With r2SCAN meta-GGA, we obtain for the manganese platinum boride Mn9Pt2B8 (Pbam, no. 55) an average volume per atom of 9.9 A^3/atom. With r2SCAN meta-GGA, we obtain for ScAuGe (F-43m) an average volume per atom of 20.2 A^3/atom. Experiment gives ScAuGe (P63mc) a volume of 18.34 Å³/atom (diffraction). Calculations on Ga23Ge2As11P12 (P3m1, no. 156) (non-spin-polarized) with HSE06 hybrid DFT yield an average volume per atom of 21.7 A^3/atom. Calculations on the niobium phosphide Nb5P4 (I4/m, no. 87) with r2SCAN meta-GGA yield an average volume per atom of 17.9 A^3/atom.